Calculated properties

Compound & Symmetry & System & Theory & Remark & Calculated band-gap energy [eV] & measured \\
\hline
rhombohedral LiNaClBr & R3m & - & PBEsol & - & 4.48 & - \\
monoclinic zinc tin oxide ZnSnO$_{3}$ & C2/m & at 1.5 GPa & PBE0@PBE & - & 3.13 & ZnSnO3 (R-3) at ambient pressure: optical gap 3.7 eV (at an unstated temperature, by optical absorption) \\
monoclinic cobalt platinum palladium silicide CoPtPd$_{2}$Si$_{4}$ & Pm & under uniaxial strain of +1.5% in the [001] direction & WC & - & 0.00 & - \\
CeLaSb2Te2 & P4mm & -0.5% uniaxial strain along [100] & PBEsol & - & 0.00 & - \\
monoclinic HfZr$_{2}$SiO$_{8}$ & P2/m & at the lattice parameters of HfZr$_{2}$TiO$_{8}$ & rSCAN & - & 2.19 & - \\
akimotoite (MgSiO3) & R-3 & at 2.5 GPa & HSE06@PBE & - & 8.30 & MgSiO3 (enstatite, Pbca) at ambient pressure: band gap 8.8 eV (300 K, normal-incidence specular reflectance) \\
rhombohedral aluminum gallium oxide AlGaO$_{3}$ & R3c & biaxially strained by +1.2% in the (0001) plane & PBE0 & - & 6.57 & AlGaO3 (alloy, R-3c): band gap 6.45 eV (film, XPS energy-loss onset) \\
cubic magnesium oxide MgO & Fm$\bar{3}$m & - & HSE03 & - & 6.16 & band gap 7.8 eV (direct) \\
orthorhombic scandium barium bismuth oxide ScBa$_{2}$BiO$_{6}$ & Cmmm & at the lattice parameters of ScPb$_{2}$BiO$_{6}$ & PBEsol & - & 0.00 & - \\
cubic perovskite BaZrO$_{3}$ & - & - & HSEsol & - & 4.67 & band gap 4.8 eV (cubic perovskite, powder, UV-visible spectroscopy) \\
trigonal yttrium gallium nitride YGaN$_{2}$ & P3m1 & biaxially strained by -2.4% in the (0001) plane & r2SCAN & - & 1.43 & - \\
HfSSe & - & isolated sheet & HSEsol & - & 1.29 & - \\
rhombohedral tantalum ruthenium nickel silicide Ta$_{2}$RuNiSi$_{2}$ & R$\bar{3}$m & at the lattice parameters of Hf$_{2}$RuNiSi$_{2}$ & PBEsol & - & 0.00 & - \\
monoclinic Al$_{5}$InP$_{4}$As$_{2}$ & Cm & - & r2SCAN & - & 2.05 & - \\
tetragonal SrHfO3 & I4/mcm & +0.75% uniaxial strain along [100] & r2SCAN+rVV10 & - & 4.54 & unstrained SrHfO3 (cubic perovskite, Pm-3m): band gap 6.1 eV \\
tetragonal titanium niobium nitride Ti$_{2}$NbN$_{3}$ & I4/mmm & biaxially strained by +2.25% in the (001) plane & LDA & - & 0.00 & - \\
orthorhombic ordered Ge$_{0.5}$Si$_{0.5}$O$_{2}$ & Cmmm & +3% biaxial strain parallel to (001), zero out-of-plane strain & HSE06@PBE & - & 4.37 & - \\
tetragonal W-Mo compound WMo$_{2}$ & I4/mmm & - & r2SCAN & - & 0.00 & - \\
tetragonal ordered InP$_{0.5}$As$_{0.5}$ & P$\bar{4}$m2 & biaxially strained by -0.5% in the (001) plane & PBE+D3(BJ) & doubtful: the gap is so narrow that the bands may be crossed or inverted & 0.10 & - \\
cubic perovskite SrSnO$_{3}$ & - & - & PBE & - & 1.50 & SrSnO3 (perovskite, Pnma): optical gap 4.06 eV \\
rhombohedral strontium lead chloride SrPbCl$_{4}$ & R$\bar{3}$m & under uniaxial strain of +1.5% in the [11$\bar{2}$0] direction & r2SCAN & - & 4.63 & - \\
trigonal WMoSSe$_{3}$ & P3m1 & biaxially strained by -1% in the (0001) plane & GW (G0W0@PBE) & - & 1.17 & - \\
MgSnO2 & Imma & Imma order & HSE06+D3(BJ) & - & 2.63 & - \\
tetragonal copper thallium sulfide Cu$_{2}$TlS$_{2}$ & I4/mmm & - & PBE & - & 0.00 & - \\
orthorhombic lead strontium zirconium oxide PbSrZr$_{2}$O$_{6}$ & Amm2 & - & PBE0@PBE & - & 5.74 & - \\
B2 NbRu & Pm$\bar{3}$m & - & AM05 & - & 0.00 & - \\
hexagonal ordered W$_{0.5}$Mo$_{0.5}$S$_{2}$ & P$\bar{6}$m2 & under uniaxial strain of +1% in the [11$\bar{2}$0] direction & HSE06@PBE & - & 1.39 & unstrained W0.5Mo0.5S2 (alloy, P63/mmc): band gap 1.4 eV (photoluminescence at ambient conditions) \\
Ti3Pt3Ge2Si & P3m1 & +1% biaxial strain in the (0001) plane, other dimensions held & PBE & - & 0.82 & - \\
trigonal Mg$_{2}$Cd$_{4}$Se$_{3}$Te$_{3}$ & P3m1 & at 6 GPa & RPBE+D3 & - & 0.91 & - \\
cubic SrZrO3 & Pm-3m & at 6 GPa & PBE & - & 3.45 & - \\
ZrMoSe$_{2}$Te$_{2}$ & - & isolated sheet & PBEsol & - & 0.00 & - \\
thortveitite-type Cd$_{2}$V$_{2}$O$_{7}$ & - & - & PBE & - & 2.38 & - \\